Calculated properties

Calculations on a sheet of LaOBiS2 [P4/nmm] (2 layers) with DFT-LDA yield a computed direct band gap of 0.610 eV. Experimentally, bulk LaOBiS2 (tetragonal layered, CeOBiS2 type, P4/nmm) has a band gap of 1.0 eV (powder, diffuse reflectance).
With GGA-PBEsol, we obtain for the (11-20) ordered Mg0.5Cd0.5S surface [P3m1] (slab thickness = 12.2 Å) a VBM depth below vacuum of 6.28 eV.
Calculations on zinc-blende Si0.5Ge0.5 with GGA-PBE yield a computed energy band gap of 0.61 eV. Experiment gives Si0.5Ge0.5 (alloy, amorphous) an optical gap of 1.45 eV (film, hydrogenated a-Si,Ge:H, about 50 at.% Ge, glow discharge, Tauc plot).
Calculations on ordered Al0.75In0.25P [P-43m] with PET-OMat-S (machine-learned potential) yield a polycrystalline shear wave velocity of 3.734 km s⁻¹ and a θ_D from elastic constants of 440.5 K.
Calculations on a neutral missing Si atom (v_Si) in willemite-II silicon nitride [I-43d] (28-atom supercell, Si-rich conditions) with PBE+D2 yield a defect formation energy of 10.55 eV.
Calculations on the (10-10) wurtzite aluminum arsenide surface [P63mc] (slab thickness = 3.5 Å) with HSE06@PBE yield a computed energy band gap of 3.27 eV. As measured, bulk AlAs (F-43m) has a band gap of 2.16 eV (298 K).
With DFT-LDA, we obtain for the (010) NiAuSn8 surface [C222] (slab thickness = 5.8 Å) (remark: doubtful: it includes the strain energy of another functional's geometry) a surface formation energy of 0.45 J m⁻².
With PW91, we obtain for an isolated sheet of ZrTeSe (remark: doubtful: it includes the strain energy of another functional's geometry) an E_mix (reference: ZrTe2 and ZrSe2 sheets of the same type) of 8.523 meV per atom.
Calculations on Sn replacing Al (Sn_Al) in antiperovskite La3AlC (substituted fraction x = 1/8) with revPBE+D3(BJ) yield a DOS near E_F (about ±0.4 eV) of 0.669 states/eV per atom.
Calculations on Ca4Se3O [Pm-3m] with GGA-PBEsol yield a V/N of 23.0 Å3/atom.
Calculations on Pd replacing Pt (Pd_Pt) in TaFePtNi [P4mm] (25% Pd substitution) with GGA-PBE yield a DOS near E_F (about ±0.4 eV) of 0.970 states/eV per atom, a spin polarisation near the Fermi level of -38.45 %, a total spin magnetic moment of the cell of 13.25 μ_B and a largest single-site spin moment (m_max) of 2.881 μ_B.
With GGA-PBE, we obtain for the (11-20) SrCdAlSi2 surface [P3m1] (slab thickness = 8.6 Å) a computed energy band gap of 0.00 eV.
With GFN1-xTB (tight binding), we obtain for Si4GeC3 [P3m1] a V/N of 14.4 Å3/atom.
With DFT-LDA, we obtain for a neutral missing N atom (v_N) (next to 1 In, 3 Sc and 2 Y) in YSc2InN4 [I-4m2] (32-atom supercell) a computed widest DOS gap near the Fermi level E_F of 0.275 eV and a computed electronic gap between occupied and empty levels of 0.000 eV.
Calculations on TaNb2WRu2 [P4mm] with GGA-PBEsol yield a DOS near E_F (about ±0.4 eV) of 0.867 states/eV per atom.
With r²SCAN, we obtain for the (110) WFe2Al surface [Fm-3m] (slab thickness = 6.2 Å) (remark: not the ground state) a DOS near E_F (about ±0.2 eV) of 0.956 states/eV per atom, a spin polarisation near the Fermi level of -30.78 % and a largest single-site spin moment (m_max) of 1.783 μ_B.
With DFT-LDA, we obtain for Te5Se3 [Pm-3m] a DOS near E_F (about ±0.4 eV) of 0.555 states/eV per atom.
With r2SCAN+rVV10, we obtain for Br replacing Te (Br_Te) (site 2 of 4) in ordered Sn0.5Ge0.5Bi2Te4 [P-1] (substituted fraction x = 1/16) an energy of substitution of -0.20 eV.
With WC, we obtain for the (100) surface of LiCoPO4 [I-4] (7.1 Å film) (remark: doubtful) a computed energy band gap of 0.25 eV. In experiments on bulk LiCoPO4 (Pnma), the optical gap is 4.6 eV (powder, main absorption edge in diffuse reflectance).
Calculations on a neutral V-on-Zn antisite in ZnV2O6 [C2] (36-atom cell) with GGA-PBEsol yield a mean radial shift ⟨Δr⟩ of the defect's first neighbours (negative if inward) of -0.164 Å and a largest host-atom relaxation distance of 0.436 Å.
Calculations on the (11-20) GaAlNP surface [P3m1] (slab thickness = 3.5 Å) with HSE yield a computed energy band gap of 3.54 eV.
Calculations on HfNi2Si2 [I4/mmm] with revPBE yield an E_form of -0.73 eV/atom.
Calculations on BaSrTiSnO6 [I-4] with rigid-ion Morse (force field) (remark: doubtful) yield a V/N of 13.1 Å3/atom.
With r²SCAN, we obtain for the (100) W2MoSi6 surface [Fmmm] (slab thickness = 4.5 Å) a computed energy band gap of 0.00 eV.